First-principles data

TM predicts that IrCo3Ag4Te8 (R-3m) (-3% biaxial strain in the (0001) plane) has a density of states within about 0.4 eV of the Fermi level of 0.440 states/eV per atom.
r2SCAN gives Ba5Pt2Sn (I4/mcm) a shear modulus (Hill average) of 11.22 GPa, a Young's modulus (Hill average) of 29.76 GPa, an elastic constant C11 of 42.27 GPa, an elastic constant C12 of 28.80 GPa, an elastic constant C13 of 19.85 GPa and an elastic constant C33 of 38.21 GPa.
HSE06 gives PtFe2 (P-3m1) a volume of 13.9 Å³ per atom.
r2SCAN gives CuPt12Mn3 (P4/mmm) a density of states within about 0.4 eV of the Fermi level of 0.730 states/eV per atom, a spin polarisation near the Fermi level of 4.70 %, a shear modulus (Hill average) of 89.14 GPa, a Young's modulus (Hill average) of 237.0 GPa, an elastic constant C11 of 315.9 GPa and an elastic constant C12 of 188.3 GPa.
GLLB-SC gives CHBr3 (P63) (at 8 GPa) (remark: doubtful) a hole mass (harmonic mean over directions) of 0.834 m_e.
PBEsol gives MnFe2CoNi (Fmm2) a longest distance from Fe to its first shell of neighbours of 2.425 Å.
r2SCAN+rVV10 gives Sc4Se4TeS (C2/m) a calculated smallest direct gap of 1.421 eV.
In the lab, MgMoN2 (P63/mmc) shows a volume of 9.68 Å³/atom (298 K, diffraction). vdW-DF3-opt1 predicts that MgMoN2 (P63mc) has a volume of 10.8 Å³ per atom.
PBEsol gives Y3C2 (R-3m) (+1.6% biaxial strain in the (11-20) plane) a volume of 21.2 Å³ per atom.
PBEsol predicts that Ni8N (Fm-3m) (spins alternating (111) planes) has a density of 8.911 g/cm³ and a mean distance to the nearest neighbour of 1.983 Å.
r2SCAN+rVV10 predicts that Ag2Cu3Rh (Amm2) (remark: doubtful: it includes the strain energy of another functional's geometry) has an energy of formation of 0.14 eV per atom.
PBEsol gives Ba2PBr (R-3m) a calculated smallest direct gap of 1.087 eV.
PBEsol predicts that Cd2Zn3Se5 (I-4m2) (+2.4% biaxial strain in the (001) plane) has a volume of 24.9 Å³ per atom.
r2SCAN+SOC gives GdGa2Sb (P4/mmm) a density of states within about 0.2 eV of the Fermi level of 0.334 states/eV per atom, a largest spin moment on one atom of 6.772 μB and a largest orbital moment on one atom, in size of 0.007 μB.
HSE06 gives BaLi2SiO4 (I-42m) a mean electron mass of 0.50 electron masses.
r2SCANh gives CFN (Pmmn) a calculated smallest direct gap of 7.087 eV.